Simulation summary

Calculations on a neutral Li vacancy (next to 8 Li) in Li3As (Fm-3m) (64-atom cell, Li-rich) with DFT (LDA) (remark: doubtful: it includes the strain energy of another functional's geometry) yield an energy of formation of 0.88 eV.
With PET-OMat-S (machine-learned potential), we obtain for a neutral silicon antisite on the carbon site in wurtzite SiC (C-rich limit, 36-atom supercell) an energy of formation of 4.52 eV.
Calculations on the (010) surface plane of ZrGeO4 (Cmmm) (6.7 Å thin film) with DFT-PBE (remark: doubtful: it includes the strain energy of another functional's geometry) yield a surface energy per unit area of 0.72 J/m2.
With rev-vdW-DF2, we obtain for a neutral vacancy on the nitrogen sublattice in theta-TaN (P-6m2) (N-rich limit, 36-atom supercell) (remark: doubtful: it includes the strain energy of another functional's geometry) an energy of formation of 5.44 eV.
Calculations on the (010) surface of MoAl2 (Cmmm) (18.2 Å film) with DFT-PBE yield a near-Fermi-level density of states (DOS, window half-width ≈ 0.2 eV) of 0.824 states/eV per atom.
With r2SCAN+rVV10, we obtain for a neutral Si-on-Ir antisite in YIr2Si2 (I4/mmm) (25-atom cell) a near-Fermi-level density of states (DOS, window half-width ≈ 0.4 eV) of 0.321 states/eV per atom.
Calculations on Sn substituting for Bi in zinc-blende GaBi (F-43m) (1 in 16) with AM05 yield a near-Fermi-level density of states (DOS, window half-width ≈ 0.4 eV) of 0.188 states/eV per atom.
With MACE-MPA-0 (machine-learned potential), we obtain for a neutral vacancy on the oxygen sublattice (next to 4 Cu) in Ag3Cu5O4 (Cm) (24-atom cell, chemical potentials of the pure elements) an energy of formation of 2.80 eV.
Calculations on the (110) surface of rock-salt PbSe (Fm-3m) (13.1 Å film) with GLLB-SC yield a calculated band gap E_g of 1.66 eV. Experiment gives bulk PbSe (Fm-3m) a band gap of 0.27 eV (powder, diffuse reflectance).
Calculations on the (110) surface plane of zinc blende MgSe (F-43m) (8.4 Å thin film) with DFT-PBEsol yield a surface energy per unit area of 0.50 J/m2.
Calculations on a sheet of alpha-GeSe (Pnma) (1 layer) with DFT (LDA) yield a CBM depth below vacuum of 3.56 eV. In experiments on GeSe (Pnma), the electron affinity is 4.27 eV (ionisation energy less the band gap).
Calculations on a nanosheet of SnO (Pmn21) (3L) with DFT (LDA) yield an ionization potential (IP) of 5.26 eV. Experiment gives SnO (P4/nmm) an ionisation energy of 4.65 eV (film, p-type, measured in air, photoelectron spectroscopy in air).
With DFT-PBEsol, we obtain for the (010) surface of WMo2 (Fmmm) (4.4 Å film) a work function φ of 4.56 eV.
With DFT-PBE, we obtain for ordered Hf1.5Zr0.5O2STe (P1) (remark: doubtful: it includes the strain energy of another functional's geometry) an E_f of -2.23 eV per atom.
Calculations on As substituting for S (site 2 of 3) in Sn2S3Se (Imm2) (1 in 12) with PET-OMat-S (machine-learned potential) yield an energy of substitution of 1.44 eV.
Calculations on the (101) surface plane of LaRu2P2 (I4/mmm) (11.3 Å thin film) with MACE-MPA-0 (machine-learned potential) yield a surface energy per unit area of 1.31 J/m2.
Calculations on neutral interstitial nickel in CoNi3Si8 (Pmmm) (24-atom simulation cell) with DFT-r2SCAN yield a near-Fermi-level density of states (DOS, window half-width ≈ 0.4 eV) of 0.188 states/eV per atom.
With rev-vdW-DF2, we obtain for a nanosheet of SnSO4 (Pnma) (2L) a CBM depth below vacuum of 4.45 eV.
Calculations on CdHg5Se5S (Pm) with SevenNet-0+D3(BJ) (machine-learned potential) yield a G_Hill of 7.64 GPa, a Hill Young's modulus E_H of 21.57 GPa, a highest zone-center phonon frequency of the computed cell of 248.1 cm^-1 and an energy relative to the composition-weighted average of CdHg5S6 and CdHg5Se6 in their Pm forms of -0.504 meV atom⁻¹.
Calculations on a sheet of ZrTiSn2S4Se4 with DFT-HSE06 (remark: doubtful) yield a CBM depth below vacuum of 6.02 eV.
Calculations on a neutral Ge interstitial in GeSi7 (R3) (32-atom cell, Si-rich) with vdW-DF (remark: doubtful: it includes the strain energy of another functional's geometry) yield an energy of formation of 2.15 eV.
Calculations on the (100) surface plane of Ta2CN (Imm2) (6.0 Å thin film) with DFT-PBEsol yield a mean distance to the closest neighbouring atom of 2.094 Å, a film thickness measured between the outermost atomic centers of 4.315 Å and a separation of the closest pair of atoms of 2.007 Å.
With DFT-PBE, we obtain for the (100) surface of CaMn2Ge2 (I4/mmm) (5.9 Å film) a magnetic moment per atom of 1.05 μB per atom.
With PBEsol+D3, we obtain for a neutral vacancy on the chlorine sublattice (6-fold site) in Li6ZnCl8 (Fm-3m) (30-atom simulation cell) a total magnetization of the cell of 0.979 μ_B and a maximum local spin moment of 0.014 μ_B.
Calculations on Si2CGe (R3m) with MACE-MPA-0 (machine-learned potential) yield a V/N of 14.8 A^3/atom.
Calculations on the (010) surface plane of orthorhombic PtSi (Pnma) (7.2 Å thin film) with r2SCAN+rVV10 yield a near-Fermi-level density of states (DOS, window half-width ≈ 0.4 eV) of 0.372 states/eV per atom.
Calculations on Cd2HgSe2S (P3m1) with DFT-r2SCAN yield a V/N of 27.9 A^3/atom.
Calculations on a platinum-for-sodium substitution in NaSrIn3P4 (P-43m) (site fraction 1/4) with DFT-PBE yield a length of lattice vector a of 6.344 Å, a mean dopant–neighbour distance over the 4 closest atoms of 2.408 Å and a relative change in volume per atom of -0.034 %.
Calculations on the (010) surface plane of SrSnS3 (Pnma) (7.7 Å thin film) with PET-OMAD-S+D3(BJ) (machine-learned potential) yield a surface energy per unit area of 0.93 J/m2.
With PBE+D3, we obtain for the (11-20) surface plane of SbBN2 (R3m) (5.8 Å thin film) (remark: doubtful: it includes the strain energy of another functional's geometry) a surface energy per unit area of -1.56 J/m2.
Calculations on the (11-20) surface plane of ordered Cd0.5Mg0.5S0.5Te0.5 (P3m1) (4.3 Å thin film) with DFT-PBEsol yield a CBM depth below vacuum of 3.44 eV.
Calculations on LuAl2GaO6 (Cm) with DFT-PBE yield a theoretical density of 5.717 g/cc, a mean distance to the closest neighbouring atom of 1.841 Å, a length of lattice vector a of 12.64 Å, a cell length b of 3.143 Å, a length of lattice vector c of 5.903 Å and a lattice angle β of the conventional cell of 102.3 °.